Computed values

Crystal, Symmetry, Case, experiment, Theory, Remark, Result
BaPbTi2O6 (barium lead titanium oxide), P4mm, -, -, DFT (r2SCAN), -, volume 12.7 Å³/atom
aluminum(III) oxide (Al2O3), R3m, -, "Al2O3 (α, R-3c): band gap = 8.8 eV (direct)", HSE06@PBE, -, theoretical smallest direct gap 6.057 eV
CoMo, Pm-3m, -, -, DFT (PBE), -, density of states within about 0.2 eV of the Fermi level 1.435 states/eV per atom; spin polarisation near the Fermi level -19.19 %; largest spin moment on one atom 1.486 μB
intermetallic FeNi5, P-3m1, under 6 GPa, -, DFT (PBE), -, volume 10.7 Å³/atom
Cd2TeSe, P-4m2, -3% biaxial strain in the (001) plane, -, CHGNet 0.3.0 (machine-learned potential), -, volume 32.6 Å³/atom
germanium(II) telluride (GeTe), P63/mmc, -, "GeTe (trigonal, distorted NaCl, R3m): Debye temperature = 205 K (calorimetric, three-dimensional Debye fit, 50 K to room temperature)", PET-OMAD-S (machine-learned potential), -, elastic Debye temperature 230.0 K
W3MoS6Se2, Imm2, under biaxial strain of +2% in the (010) plane, -, GFN1-xTB (tight binding), -, volume 18.2 Å³/atom
zirconium(IV) selenide (ZrSe2), P-3m1, -, -, r²SCAN+rVV10, -, volume 25.7 Å³/atom
intermetallic TiMoRu2, P4/mmm, -, -, PET-OMat-S (machine-learned potential), -, energy of formation -0.27 eV/atom
In5Al3P4As4, Cm, -, -, SevenNet-l3i5+D3(BJ) (machine-learned potential), -, lowest optical phonon at the zone centre (negative if imaginary) 47.65 cm⁻¹
lead metastannate (PbSnO3), Amm2, under biaxial strain of +2.25% in the (010) plane, "unstrained PbSnO3 (Fd-3m): band gap = 2.8 eV (powder, UV-vis diffuse reflectance)", hybrid DFT (HSE06), -, theoretical band gap 1.91 eV
kochkarite (PbBi4Te7), P-3m1, "+1.5% biaxial strain in the (0001) plane, other dimensions held", -, PBE+D3(BJ), -, mean distance to the nearest neighbour 3.137 Å; shortest distance from Bi to its first shell of neighbours 3.084 Å; longest distance from Bi to its first shell of neighbours 3.269 Å
CeOSe, F-43m, -, -, MACE-MPA-0 (machine-learned potential), without LO-TO splitting, top optical phonon 210 cm-1
cubic aluminum monophosphide, -, under biaxial strain of -0.8% in the (110) plane, "unstrained AlP (cubic, F-43m): smallest direct gap = 3.6 eV (4.2 K, at Γ point)", PBE0, -, theoretical smallest direct gap 4.803 eV
SnSi5C6, P3m1, -, -, DFT (PBE), -, volume 11.4 Å³/atom
Zn2TiSiO6, P4/mmm, -, -, DFT (PBEsol), doubtful: it includes the strain energy of another functional's geometry, energy of formation -1.92 eV/atom